Simulation summary

When Au substituting for Rh in Zr4RhCu3 in R-3m (1 in 4) is calculated with r2SCAN meta-GGA, the cell parameter a is 4.618 Å, the cell length c is 22.79 Å, the average distance from the dopant site to its 8 nearest neighbors is 2.894 Å and the ΔV_atom/V_atom is 0.912 %.
When In substituting for Hg (InHg) in Hg1 S2 Te1 Zn2 in Imm2, orthorhombic (1 out of 5) is calculated with r2SCAN meta-GGA, the cell parameter a is 4.046 Å, the lattice parameter b is 12.62 Å, the cell length c is 5.722 Å, the average distance from the dopant site to its 4 nearest neighbors is 2.767 Å and the ΔV_atom/V_atom is 0.716 %.
We ran GGA-PBEsol on Cd substituting for Ga (CdGa) in Ag3 Ca3 Ga1 in P-1, triclinic (1 out of 4) and found that its cell parameter a is 4.361 Å, its lattice parameter b is 5.942 Å, its cell length c is 14.42 Å, its average distance from the dopant site to its 4 nearest neighbors is 2.773 Å and its ΔV_atom/V_atom is 1.058 %.
When ZrCo4P2 in P42/mnm is calculated with GGA-PBEsol, the cell parameter a is 6.815 Å, the cell length c is 3.492 Å, the volumetric mass density is 7.963 g/cc, the average nearest-neighbor distance ⟨dNN⟩ is 2.274 Å and the shortest nearest-neighbor distance is 2.209 Å.
When Ag1 Ca2 Ge4 Pt3 in P-4m2, tetragonal is calculated with r2SCAN meta-GGA, the cell parameter a is 4.338 Å and the cell length c is 10.18 Å.
We ran r2SCAN meta-GGA on Ag3 Ca1 In1 in I4mm, tetragonal and found that its cell parameter a is 4.184 Å, its cell length c is 12.94 Å, its volumetric mass density is 7.018 g/cc, its average nearest-neighbor distance ⟨dNN⟩ is 2.843 Å and its shortest nearest-neighbor distance is 2.730 Å.
When Au2 In1 Tm2 in P4/mbm, tetragonal is calculated with GGA-PBEsol, the cell parameter a is 7.759 Å, the cell length c is 3.780 Å, the volumetric mass density is 12.36 g/cc, the average nearest-neighbor distance ⟨dNN⟩ is 2.892 Å and the shortest nearest-neighbor distance is 2.815 Å.
When Au1 C2 Si1 Ta4 in P-6m2, hexagonal is calculated with r2SCAN meta-GGA, the cell parameter a is 3.202 Å and the cell length c is 12.86 Å.
We ran r2SCAN meta-GGA on Si1 Sn1 in Fmmm, orthorhombic and found that its cell parameter a is 4.170 Å, its lattice parameter b is 9.961 Å, its cell length c is 10.98 Å, its volumetric mass density is 4.277 g/cc, its average nearest-neighbor distance ⟨dNN⟩ is 2.524 Å and its minimum interatomic distance excluding H atoms is 2.423 Å.
We ran r2SCAN meta-GGA on L10 VRh and found that its cell parameter a is 2.715 Å and its cell length c is 3.634 Å. Measurements on it find a = 2.749, c = 3.595 Å (diffraction).
When Zr5C3Sn2 in P-1 is calculated with r2SCAN meta-GGA, the cell parameter a is 3.374 Å, the lattice parameter b is 3.374 Å and the cell length c is 17.42 Å.
When In substituting for Cd (InCd) (site 3 of 4) in Cd4 Mg1 S8 Zn3 in Pm, monoclinic (1 out of 8) is calculated with r2SCAN meta-GGA, the cell parameter a is 5.628 Å, the lattice parameter b is 3.980 Å, the cell length c is 16.36 Å, the average distance from the dopant site to its 4 nearest neighbors is 2.597 Å and the ΔV_atom/V_atom is 0.846 %.
We ran r2SCAN meta-GGA on Ga3 In1 P1 Sb3 in P1, triclinic and found that its cell parameter a is 4.285 Å, its lattice parameter b is 7.432 Å, its cell length c is 7.468 Å, its volumetric mass density is 5.330 g/cc, its average nearest-neighbor distance ⟨dNN⟩ is 2.544 Å and its shortest nearest-neighbor distance is 2.423 Å.
We ran r2SCAN meta-GGA on Al6 Ir1 Rh5 in C2/m, monoclinic and found that its cell parameter a is 4.216 Å, its lattice parameter b is 12.64 Å and its cell length c is 5.960 Å.
When Al1 Ga2 Y6 in P-62m, hexagonal is calculated with r2SCAN meta-GGA, the cell parameter a is 7.942 Å and the cell length c is 4.436 Å.
When vanadium substituting for Ti in Mg1 Nb1 Ti2 in P4/mmm, tetragonal (1 out of 16) is calculated with r2SCAN meta-GGA, the cell parameter a is 3.308 Å, the cell length c is 6.757 Å, the average distance from the dopant site to its 13 nearest neighbors is 2.990 Å and the ΔV_atom/V_atom is -0.746 %.
We ran r2SCAN meta-GGA on Ga substituting for Zn (site 6 of 6) in ZnO in P3m1 (1 in 18) and found that its cell parameter a is 3.236 Å, its cell length c is 15.73 Å, its average distance from the dopant site to its 4 nearest neighbors is 1.879 Å and its ΔV_atom/V_atom is 0.679 %.
We ran r2SCAN meta-GGA on As substituting for Sc (AsSc) (8-fold site) in Sc5 Si3 in P63/mcm, hexagonal (1 out of 20) and found that its cell parameter a is 7.931 Å, its cell length c is 5.723 Å, its average distance from the dopant site to its 8 nearest neighbors is 2.861 Å and its ΔV_atom/V_atom is -0.803 %.
When MgZn3S2Se2 in Pmm2 is calculated with HSE06 hybrid DFT, the cell parameter a is 3.968 Å, the lattice parameter b is 3.980 Å, the cell length c is 11.26 Å, the volumetric mass density is 4.132 g/cc, the average nearest-neighbor distance ⟨dNN⟩ is 2.415 Å and the average nearest-neighbor distance around Mg (CN = 4) is 2.495 Å.
We ran r2SCAN meta-GGA on B2 VRu in Pm-3m, cubic and found that its cell parameter a is 2.986 Å, its volumetric mass density is 9.481 g/cc, its average nearest-neighbor distance ⟨dNN⟩ is 2.586 Å and its shortest nearest-neighbor distance is 2.586 Å. In experiments on it, a = 3.003 Å (polycrystal, X-ray diffraction).
When Ca1 Cu1 In2 in Cmcm, orthorhombic is calculated with GGA-PBEsol, the cell parameter a is 4.369 Å, the lattice parameter b is 10.61 Å, the cell length c is 7.430 Å, the volumetric mass density is 6.426 g/cc, the average nearest-neighbor distance ⟨dNN⟩ is 2.764 Å and the shortest nearest-neighbor distance is 2.684 Å. As measured, it has a = 4.442, b = 10.68, c = 7.449 Å (diffraction, on the paper's own axes).
We ran r2SCAN meta-GGA on Ag3 P1 Se4 in Pmn21, orthorhombic and found that its cell parameter a is 7.961 Å, its lattice parameter b is 7.341 Å and its cell length c is 6.674 Å.
We ran r2SCAN meta-GGA on Cu2 Ir1 Ni1 in P4mm, tetragonal and found that its cell parameter a is 2.617 Å, its cell length c is 7.020 Å, its volumetric mass density is 13.06 g/cc, its average nearest-neighbor distance ⟨dNN⟩ is 2.513 Å and its shortest nearest-neighbor distance is 2.496 Å.
When Ta1 Ti1 W4 in Cmmm, orthorhombic is calculated with r2SCAN meta-GGA, the cell parameter a is 4.487 Å, the lattice parameter b is 9.655 Å and the cell length c is 4.487 Å.